DFT (r2SCAN) run on CdCaSrP2 (Cmc2_1, #36) finished: volume = 25.0 Å³/atom
DFT (r2SCAN) run on Ir2CaB2 (Fddd, #70) finished: volume = 14.7 Å³/atom [experiment: volume 14.59 Å³/atom (diffraction)]
revTPSS run on AlAg2Sr2 (Fdd2, #43) finished: volume = 26.9 Å³/atom
DFT (r2SCAN) run on SrAu9Zn2 (I41/amd) finished: volume = 18.9 Å³/atom
hybrid DFT (HSE06) run on Mn2Mo3O8 (P63mc) finished: volume = 11.4 Å³/atom [experiment: volume 11.50 Å³/atom (diffraction)]
DFT (r2SCAN) run on MnHf2Si2 (C2/m, #12) finished: volume = 16.1 Å³/atom
DFT (r2SCAN) run on Ga2Fe6B (P-62m, #189) finished: volume = 11.6 Å³/atom
DFT (r2SCAN) run on HfIr (P21/m) finished: volume = 17.6 Å³/atom